SrPbMnO<sub>4</sub> in I4mm, #107
functional: r²SCAN+rVV10
cell volume per atom: 12.9 Å3/atom

K<sub>2</sub>S<sub>2</sub>O<sub>7</sub> in C2, #5
functional: r²SCAN+rVV10
heat of formation: -1.82 eV per atom
lab value: K2S2O7 (C2/c): formation enthalpy = -474.2 kcal/mol

LiFeTcO<sub>4</sub> in Imma, #74
functional: DFT-HSE06
maximum magnetic moment on an individual atom: 3.70 μ_B
μ_0M_s: 0.32 T

Co<sub>3</sub>NiB<sub>2</sub> in Fmm2, #42
functional: DFT-r2SCAN
net spin moment: 0.00 μ_B/atom

ZrTaP in P4/nmm, #129
functional: DFT-PBE
ρ<sub>calc</sub>: 9.67 g/cm3
decomposition energy (negative if stable): 124 meV atom⁻¹
crystal binding energy relative to isolated atoms: 6.86 eV per atom
electronic density of states at the Fermi level N(E<sub>F</sub>): 0.58 per eV per atom

LiAlSe2 in Pna2_1
functional: r²SCANh
calculated E<sub>gap</sub>: 4.40 eV
lab value: band gap = 3.6 eV (powder, optical band gap)

AgHgO<sub>2</sub> in P2<sub>1</sub>/c, #14
functional: DFT-r2SCAN
ρ<sub>calc</sub>: 9.32 g/cm3
decomposition energy (negative if stable): 18 meV atom⁻¹
crystal binding energy relative to isolated atoms: 2.52 eV per atom
electronic density of states at the Fermi level N(E<sub>F</sub>): 0.23 per eV per atom

LiMg2H5 in Cmcm
functional: DFT-r2SCAN
cell volume per atom: 10.8 Å3/atom

defect chalcopyrite CdAl<sub>2</sub>Te<sub>4</sub>
functional: DFT-HSE06
calculated E<sub>gap</sub>: 2.57 eV

Mg3PbBi in P3m1
functional: DFT-r2SCAN
heat of formation: -0.14 eV per atom

Cs<sub>3</sub>CdBrCl<sub>4</sub> in I4/mcm, #140
functional: r²SCAN+rVV10
net spin moment: 0.00 μ_B/atom

KTlPb<sub>2</sub>S<sub>3</sub> in P2<sub>1</sub>/m, #11
functional: a learned potential, which relaxed it where DFT didn't
equilibrium volume predicted by a machine-learned interatomic potential: 28.25 Å3/atom
formation energy ΔE<sub>f</sub> predicted by a machine-learned interatomic potential (MLIP) for its own relaxed structure: -0.633 eV per atom
distance to the convex hull for the structure optimised solely with a machine-learnt potential: 6 meV atom⁻¹

LiLa<sub>2</sub>RuO<sub>6</sub> in R-3, #148
functional: DFT-r2SCAN
cell volume per atom: 12.1 Å3/atom
lab value: LiLa2RuO6 (P21/c): volume = 12.20 Å³/atom (diffraction)

KNi2Te2 in I4/mmm
functional: r²SCAN+rVV10
heat of formation: -0.46 eV per atom

MgLaCsTe2S in Cmcm
functional: r²SCAN, under hydrostatic pressure
B (hydrostatic compression): 18 GPa

LaIrSb in Pnma
functional: DFT-r2SCAN
net spin moment: 0.00 μ_B/atom

Ce<sub>2</sub>ScCo<sub>6</sub> in P-3m1, #164, no spin
functional: DFT-PBE
ρ<sub>calc</sub>: 8.75 g/cm3
crystal binding energy relative to isolated atoms: 5.03 eV per atom
electronic density of states at the Fermi level N(E<sub>F</sub>): 1.57 per eV per atom

Li4NF in R-3m
functional: DFT-HSE06
cell volume per atom: 9.9 Å3/atom

BaB<sub>2</sub>O<sub>3</sub>F<sub>2</sub> in P6<sub>3</sub>cm, #185
functional: DFT-r2SCAN
ρ<sub>calc</sub>: 4.67 g/cm3
decomposition energy (negative if stable): 16 meV atom⁻¹
crystal binding energy relative to isolated atoms: 6.24 eV per atom

CsNaCo4As4 in P4/mmm
functional: DFT-r2SCAN
G: 30 GPa
Young modulus: 75 GPa

Ga3IrSe3 in Pmn21
functional: r²SCAN+rVV10
cell volume per atom: 20.4 Å3/atom

MnIr5Zn3Sn in R3m
functional: DFT-r2SCAN
cell volume per atom: 14.3 Å3/atom

Cs<sub>4</sub>TlIBr<sub>4</sub> in C2/m, #12
functional: DFT-PBE
cell volume per atom: 49.8 Å3/atom

Np<sub>2</sub>C in R-3m, #166
functional: r²SCAN+rVV10
heat of formation: 0.05 eV per atom